Calculated properties

Q: What does SevenNet-0 (machine-learned potential) give for Al₂Co₅ in R-3m?
A: The lowest ω_opt(Γ) (< 0 if imaginary) is 133.7 cm⁻¹.

Task: estimate the DFT (PBEsol) result for CuNiRu in Imm2 (under an applied pressure of 7.5 GPa).
Answer: cell volume per atom 11.5 Å³/atom

Task: estimate the TASK result for Rh₇V in P-6m2 (same cell size and shape as VCo₇).
Answer: calculated band-gap energy 0.00 eV

Q: What does DFT-LDA give for CS₁₄ in R-3m?
A: The calculated direct band gap is 2.472 eV.

Q: What does MACE-MPA-0 (machine-learned potential) give for Ba2GaO3Br in P4/nmm?
A: The lowest ω_opt(Γ) (< 0 if imaginary) is 29.03 cm⁻¹.

Task: estimate the SevenNet-0 (machine-learned potential) result for CoW₄Nb₅ in P4/mmm (ε_biax = +3% in the (100) plane) (remark: not the ground state).
Answer: strain energy per atom 17.85 meV/atom and half-trace of the in-plane stress tensor (compression negative) 5.630 GPa

Task: estimate the DFT (PBEsol) result for Zr₂Ba₂S₅ in P4/mmm.
Answer: cell volume per atom 24.8 Å³/atom

Task: estimate the TM result for rock-salt YN in Fm-3m (+1.5% uniaxial strain along [001], other dimensions held).
Answer: strain energy per atom 3.085 meV/atom and uniaxial normal stress (compression negative) 4.672 GPa

Task: estimate the HSEsol result for Co₆TiSi₅ in Cmmm.
Answer: cell volume per atom 10.6 Å³/atom

Q: What does PET-OMat-S (machine-learned potential) give for InTl₂Br₄Cl in I4mm (remark: doubtful: it relaxed to a cell whose proportions differ from the given one's by over 8%)?
A: The cell volume per atom is 42.1 Å³/atom.

Measurements on Pt3V (Pm-3m) at ambient pressure find a volume of 14.49 Å³/atom (diffraction).
Task: estimate the DFT (PBEsol) result for Pt₃V in Pm-3m (under an applied pressure of 6 GPa).
Answer: cell volume per atom 14.2 Å³/atom

Q: What does r2SCAN meta-GGA give for Ir₆TiZr in Fm-3m (uniaxially strained by +1.6% along [001], zero transverse strain)?
A: The calculated band-gap energy is 0.00 eV.